First-principles data

MoP (P-6m2) by AM05 → ab-plane ρ × λ 12.37 10⁻¹⁶ Ω m², (ρλ)_c 8.876 10⁻¹⁶ Ω m²
HfV2O4 (I41/amd) by r2SCAN meta-GGA → lowest optical-branch frequency at the BZ center (negative for an imaginary mode) 39.46 1/cm
MgV2O6 (C2/m), -2.4% biaxial strain in the (010) plane by PET-OMat-S (machine-learned potential) → V/N 13.3 Å³/atom; vs lab value: unstrained MgV2O6 (C2/m): volume = 11.28 Å³/atom (diffraction)
CsYCdCl6 (P312) by HSE06 hybrid DFT → calculated direct gap Eg,dir 5.579 eV
YGaH6 (R-3m) by HSE06 hybrid DFT (remark: without LO-TO splitting) → top zone-centre optical mode 1642 1/cm
epsilon-InSe (P-6m2) by r2SCAN+D3(BJ) → V/N 29.6 Å³/atom
NaGaAs (C2/m), -1% biaxial strain in the (001) plane by B3LYP → lowest optical-branch frequency at the BZ center (negative for an imaginary mode) 83.05 1/cm
Sn3H12GaN (R3m) by r2SCAN+D3(BJ) (remark: without LO-TO splitting) → top zone-centre optical mode 1987 1/cm
Ca3ZnAl3Sn2 (P-62m) by HSE06 hybrid DFT (remark: doubtful: it includes the strain energy of another functional's geometry) → heat of formation -0.41 eV/atom
SeO2 (Fdd2) by r2SCAN meta-GGA → calculated E_gap 2.88 eV
CdZn3W4O16 (P2) by SG4 → average high-frequency dielectric constant 5.192, n∞ (orientational average) 2.279
Be2Mg2Se3Te (R3m) by HSE06 hybrid DFT (remark: doubtful) → average electron effective mass 0.37 m₀
InGaZnO4 (R3m) by HSEsol → calculated direct gap Eg,dir 2.841 eV; vs lab value: InGaZnO4 (R-3m): band gap = 3.5 eV (single crystal)
MgPt2Al (P4/mmm), on the lattice of MgAu2Al by PET-OMAD-S (machine-learned potential) (remark: without LO-TO splitting) → top zone-centre optical mode 254 1/cm
Ta2Os (P-3m1) by GGA-PBEsol → compression modulus 279 GPa
V6Mo (R-3), +3% biaxial strain in the (0001) plane by MACE-MPA-0 (machine-learned potential) → strain energy per atom 9.786 meV per atom, mean in-plane stress σ∥ (positive = tensile) 3.659 GPa